DFT results

When Ga [No. 64] is calculated with PBEsol, the volume per atom is 19.1 Å³ per atom. As measured, it has a volume of 19.47 Å³/atom (diffraction).

When rock-salt TiN [Fm-3m] (+1% biaxial strain in the (110) plane) is calculated with GFN1-xTB (tight binding), the elastic strain energy is 2.589 meV atom⁻¹ and the avg. in-plane stress (+ = tension) is 3.814 GPa.

When B1 SrSe (uniaxial [001] strain of +1.5%) is calculated with PBE, the volume per atom is 31.8 Å³ per atom. When unstrained SrSe (Fm-3m) is measured, the volume is 30.23 Å³/atom (diffraction).

When AlBPSb [No. 156] (under 12 GPa) is calculated with PBEsol, the directional harmonic mean hole mass ⟨1/m$_{h}$*⟩⁻¹ is 0.312 m0.

When wurtzite ZnS (under 8 GPa) is calculated with PBEsol, the Voigt–Reuss–Hill shear modulus is 31.68 GPa, the E$_{VRH}$ is 86.88 GPa, the elastic stiffness constant C$_{11}$ is 156.0 GPa, the elastic stiffness constant C$_{12}$ is 95.23 GPa and the elastic stiffness constant C$_{13}$ is 80.53 GPa. As measured, ZnS (P63mc) at ambient pressure has a shear modulus of 33.3 GPa (single crystal), a Young's modulus of 87.3 GPa (single crystal), a C11 of 122 GPa (single crystal, ultrasonic), a C12 of 59 GPa (single crystal, ultrasonic) and a C13 of 46 GPa (single crystal, ultrasonic).

We ran PBEsol on WIr$_{2}$Ag [No. 123] and found that its density of states within about 0.2 eV of the Fermi energy is 0.788 states/eV per atom, its average v$_{F}$ is 5.258 10⁵ m/s, its Voigt–Reuss–Hill shear modulus is 109.6 GPa, its E$_{VRH}$ is 287.1 GPa, its elastic stiffness constant C$_{11}$ is 460.9 GPa and its elastic stiffness constant C$_{12}$ is 130.5 GPa.

We ran PBE on B$_{3}$N$_{2}$As [No. 119] and found that its calculated smallest direct gap is 0.949 eV.

We ran PBEsol on 3C-SiC (sheared by +5.4% between the [001] and [110] axes) and found that its calculated band gap E$_{g}$ is 0.88 eV. Experiment gives unstrained SiC (3C, F-43m) a band gap of 2.2 eV (bulk).

When α-Ga$_{2}$O$_{3}$ (under 6 GPa) is calculated with GFN1-xTB (tight binding), the volume per atom is 10.0 Å³ per atom. Experimentally, Ga2O3 (C2/m) at ambient pressure has a volume of 10.44 Å³/atom (273 K, diffraction).

We ran PET-OMat-S (machine-learned potential) on RhPtAgAl$_{3}$ [No. 99] and found that its formation energy from the elements is -0.69 eV/atom.

We ran GW (G0W0@LDA) on fluorite-type SrCl$_{2}$ [No. 225] and found that its calculated smallest direct gap is 8.107 eV. Experiment gives it a band gap of 7.5 eV (Cl K and L2).

We ran PBEsol on C15 ZrMo2 [Fd-3m] (-1.2% biaxial strain in the (001) plane) and found that its phonon-limited in-plane resistivity ρ$_{ab}$ at 300 K is 12.89 μΩ cm, its ρ$_{ph}$(300 K) along c is 12.23 μΩ cm, its EPC constant λ is 0.294 and its electronic mean free path ℓ at 300 K is 9.529 nm.

When anti-rutile Ti$_{2}$N (+2.4% isotropic strain within the (001) plane) is calculated with PBEsol, the out-of-plane strain normal to (001) is -1.045 %.

We ran PBE+D3(BJ) on rock-salt NaCl [Fm-3m] (at 2 GPa) and found that its directional harmonic mean hole mass ⟨1/m$_{h}$*⟩⁻¹ is 1.201 m0.

We ran LDA on InGa3Sb4 [P-4m2] and found that its elastic stiffness constant C$_{44}$ is 35.44 GPa, its ν$_{H}$ is 0.275, its Vickers hardness (empirical model) is 4.223 GPa, its polycrystalline longitudinal sound velocity is 3.944 km/s, its speed of sound (shear waves, polycrystal) is 2.197 km/s and its elastic Debye temperature θ$_{D}$ is 236.9 K.

When HfSiC$_{2}$ [No. 160] is calculated with HSE06, the calculated smallest direct gap is 2.111 eV.